DFT results

With HSEsol, we obtain for orthorhombic Ag₂Se in No. 63 (on the lattice of Ag2S) a theoretical smallest direct gap of 1.772 eV. In the lab, unstrained Ag2Se (P212121) shows a band gap of 0.15 eV.
Calculations on cubic AuPdSnZr in No. 216 (on the lattice of ZrPdCuSn) with HSE12s (remark: without LO-TO splitting) yield a top optical phonon of 181 cm-1.
With optB88-vdW, we obtain for tetragonal CuLi₂PS₄ in No. 82 (remark: doubtful: it includes the strain energy of another functional's geometry) an energy of formation of -0.9 eV/atom.
Calculations on tetragonal Cl₆Rb₂Te in No. 87 with GGA-PBEsol yield a shear modulus (Hill average) of 4.13 GPa, a Young's modulus (Hill average) of 10.95 GPa, an elastic constant C11 of 20.26 GPa, an elastic constant C12 of 5.90 GPa, an elastic constant C13 of 7.69 GPa and an elastic constant C33 of 13.06 GPa.
Calculations on rhombohedral ordered Mg₀.₂Cd₀.₈S in No. 160 with GGA-PBEsol yield a lowest optical phonon at the zone centre (negative if imaginary) of 29.43 cm⁻¹.
With GGA-PBEsol, we obtain for monoclinic ordered Au₂Sn₀.₅Si₀.₅Bi₂ in No. 6 a lattice constant a of 5.654 Å, a lattice constant b of 4.060 Å, a lattice constant c of 10.94 Å, a density of 11.71 g/cm³, a mean distance to the nearest neighbour of 2.700 Å and a β of the conventional cell of 90.59 °.
Calculations on tetragonal AgCl₇Cs₂ in No. 139 with MACE-MPA-0 (machine-learned potential) yield a bulk modulus of 12 GPa.
With HSE06, we obtain for monoclinic CuInS₃Sn in No. 11 a theoretical smallest direct gap of 1.622 eV and a hole mass (harmonic mean over directions) of 0.566 m_e.